Calculated properties

compound; space group; system; theory; cell volume per atom [Å³/atom]; observed
SrAgAl2Si; I4mm; -; PBE; 20.9; -
CsAcCdTe3; Cmcm; -; r2SCAN; 43.0; -
RbCr5Te6Se2; C2/m; -; r2SCAN; 26.4; -
ScCr3S6; R3; -; r2SCAN; 18.1; -
YFeI; P6_3/mmc; -; r²SCAN+rVV10; 26.4; -
Sr5Sn3; I4/mcm; -; r2SCAN; 38.1; volume = 36.60 Å³/atom (diffraction)
FeVOF6; P2_1; -; r²SCAN+rVV10; 13.5; -
VCl2; Pmma; -; r²SCAN+rVV10; 21.1; -
NbPS; Immm; -; HSE06; 16.0; volume = 16.08 Å³/atom (diffraction)
CsI; P6_3/mmc; -; r2SCAN; 73.7; CsI (Pm-3m): volume = 47.62 Å³/atom (diffraction)
Ru2NbSn; Fm-3m; -; PBE; 16.3; -
HfI3; P-62m; -; HSE06; 45.9; -
Y3IrAl5; P-62m; -; r2SCAN; 20.5; -
CoAsP2; Immm; -; r²SCAN+rVV10; 15.1; -
Sm6O8(O2); C2/m; -; r2SCAN; 14.5; -
Ba3Cd2O3S2; R3m; -; r2SCAN; 23.5; -
LiCuMn3S4; Pban; -; PBE; 19.9; -
PbZrS2; P6_3/mmc; spin-paired calculation; r2SCAN; 23.7; -
Au3In3Sn4Bi2; P3m1; -; r2SCAN; 26.7; -
Cs3Mo5S10Cl3; P2_1; -; r2SCAN; 28.2; -
Pr6Fe13Ge; I4/mcm; -; r2SCAN; 19.2; -
Cs2YF5; P4/mmm; -; r2SCAN; 25.2; -
AgAuCl4; P2_1/c; -; rev-vdW-DF2; 24.0; AgAuCl4 (C2/c): volume = 24.88 Å³/atom (diffraction)
KLi3Eu2P3; P-6m2; -; r2SCAN; 22.0; -
perovskite SrBiO3; -; -; r²SCAN+D3; 15.3; volume = 15.38 Å³/atom (diffraction)
CsNi2F6; Imma; -; r²SCAN+U; 14.9; -
Li5La2Ni2N4; I4/mmm; -; PBE; 15.2; -
GeICl; P3m1; -; rev-vdW-DF2; 30.4; -
AgMn2Se3; Cc; -; r²SCAN+rVV10; 24.8; -
CoCrF6; I4/m; -; r²SCAN+U; 13.0; -
Ho3Mg3RhAu2; P-62m; -; r2SCAN; 21.6; -
Li2MgMn3O6; C2/m; -; r2SCAN; 9.5; -